First-principles data

Ag15P4S16Cl3 in #220, +1.5% biaxial strain parallel to (110); r²SCAN (remark: doubtful: the cells may differ in a second way, such as a distortion that only some of them made, so their differences needn't come from the stated change); volume 22 Å³ per atom; vs observed: unstrained Ag15P4S16Cl3 (I-43d): volume 21.49 Å³/atom (diffraction)